When CaNp(PO4)2 in C2, monoclinic is calculated with r²SCAN+U, the V/N is 12.8 A^3/atom.

We ran r2SCAN on Sc4PdInGa2 in R-3m, rhombohedral and found that its reflectance at 450 nm is 46 %, its reflectance at 550 nm is 47 %, its reflectance at 633 nm is 47 % and its reflectance at 650 nm is 48 %.

When Hf3Zr4Co2 in C2/m, monoclinic is calculated with r2SCAN, the formation enthalpy is -0.06 eV per atom.

We ran r²SCAN+rVV10 on ordered Y3PTe1.5S0.5 in C2/m, monoclinic and found that its calculated bandgap is 0.00 eV.

We ran r2SCAN on Sc3Au2Hg3 in P-62m and found that its average Sc Bader charge is 1.63 e, its average Au Bader charge is -1.45 e and its average Hg Bader charge is -0.67 e.

We ran r²SCAN+rVV10 shifted to the HSE06 gap on PbReO4F in C2/m, monoclinic and found that its direct absorption edge (α = 1 μm⁻¹) is 4.49 eV, its calculated offset of the absorption onset above the band gap is 0.21 eV, its direct absorption edge (α = 10 μm⁻¹) is 4.62 eV, its direct-transition absorption coefficient α(589 nm) is 0.00 per μm and its ideal PCE at 0.5 μm absorber thickness (direct transitions only) is 0.0 %.

We ran r2SCAN on SrLaRh5As2 in P4/mmm, tetragonal and found that its bare conduction-electron plasma energy E_p is 3.72 eV, its smallest eigenvalue of the unscreened plasma frequency tensor is 3.32 eV, its ħω of the lowest plasmon is 12.84 eV, its LSPR quality factor −ε′/ε″ (λ = 633 nm) is 0.33, its solar absorptance of an opaque sample is 41 % and its visible transmittance T_vis at a film thickness of 10 nm is 29 %.

When LaNiPuS4 in P2_1/m, monoclinic is calculated with r2SCAN, the size of the spin moment per nickel atom with spin-orbit interaction included is 0.77 μB, the size of the spin moment per plutonium atom with spin-orbit interaction included is 4.38 μB and the total spin moment (SOC included) is 3.60 μB per formula unit.

We ran r2SCAN on NdMgPt in P-62m, hexagonal and found that its Im ε_inter at ħω = 3 eV is 7.1 and its Im ε_inter at ħω = 5 eV is 7.0.

We ran r²SCAN+rVV10 on NiRhTe4 in P2/m, monoclinic and found that its real part of the dielectric function at 633 nm is -5.6 and its optical dielectric constant (imaginary part, 633 nm) is 24.

When CePuRh2P2 in P-3m1, trigonal is calculated with r2SCAN, the magnetic moment per atom is 0.00 μB/atom.

When BiCuPdTe3 in P2_12_12_1, orthorhombic is calculated with r²SCAN+rVV10, the m_h* (∥ a) is 0.50 m_e, the effective mass of holes in the c direction is 0.74 m_e and the hole effective mass along b is 1.9 m_e.

We ran r2SCAN on Cs4WF10 in I4, tetragonal and found that its formation enthalpy is -2.98 eV per atom.

When TlAgPaTe3 in Cmcm is calculated with r²SCAN+rVV10, the electron effective mass m_n* (density of states) is 5.6 m_e, the effective DOS N_c (T = 300 K) is 3.3e+20 cm^-3, the gap to the next-higher conduction band in the same spin channel is 0.00 eV, the m_h* (DOS) is 26 m_e, the effective density of states for holes at T = 300 K is 3.4e+21 cm^-3 and the energy separation to the next valence band of the same spin is 0.00 eV.

When SrO in P63/mmc is calculated with r2SCAN, the rigidity modulus is 25.8 GPa, the elastic modulus is 69.6 GPa, the Poisson ratio (ν) is 0.35, the D_calc is 4.24 g cm⁻³, the bulk modulus −V(∂P/∂V) is 75.0 GPa and the universal anisotropic index is 3.8. Experimentally, SrO (Fm-3m) has a bulk modulus of 91 GPa (powder, high-pressure X-ray diffraction). Experimentally, SrO (cubic, Fm-3m) has a Young's modulus of 143 GPa (293 K, polycrystal average from single-crystal data), a Poisson's ratio of 0.21 (polycrystal, 293 K) and a density of 4.99 g/cm³ (single crystal, 300 K). Experimentally, SrO (rock salt, Fm-3m) has a shear modulus of 59.1 GPa (single crystal, 298 K, Hill average from single-crystal constants, ultrasonic pulse).

We ran r2SCAN on SrMg2Zn2Sn2 in R-3m and found that its average Sr Bader charge is 1.37 e, its average Mg Bader charge is 1.53 e, its average Zn Bader charge is -0.65 e and its average Sn Bader charge is -1.56 e.